First-principles data

WMoO4 (Cm), at 4 GPa / PET-OMAD-S+D3(BJ) (machine-learned potential) / volume: 10.6 Å³/atom
W7Mo (P-4m2, tetragonal), uniaxially strained by +1% along [110] / DFT (r2SCAN) / volume: 16.2 Å³/atom
Cd3BeSe4 (Cmmm) / PET-OMat-S (machine-learned potential) / volume: 22.4 Å³/atom
Ca2FeI6 (Fm-3m, cubic) / DFT-LDA / volume: 30.5 Å³/atom
BaSnNCl (R3m, rhombohedral) / PBE+D3(BJ) / volume: 25.0 Å³/atom
Mg3Zn2O5 (C2/m, monoclinic) / DFT (PBEsol) / volume: 9.5 Å³/atom
CdZn2S3 (P3m1), -0.8% biaxial strain in the (0001) plane / Stillinger-Weber (force field) / volume: 21.2 Å³/atom
TiO2 (P6_222, hexagonal) / DFT (r2SCAN) / volume: 19.8 Å³/atom [experimental value: TiO2 (P42/mnm): volume 10.38 Å³/atom (diffraction)]
GeSi2 (Cm, monoclinic), uniaxially strained by +1.6% along [010] / GFN1-xTB (tight binding) / volume: 24.6 Å³/atom
Cd2MgSe3 (I-4m2, tetragonal) / DFT (PBEsol) / volume: 27.5 Å³/atom
Ga2AsSb (P-4m2, tetragonal), at 1 GPa / PET-OMAD-S (machine-learned potential) / volume: 20.4 Å³/atom
Ga4As3 (R-3m, rhombohedral) / DFT (PBEsol) / volume: 18.9 Å³/atom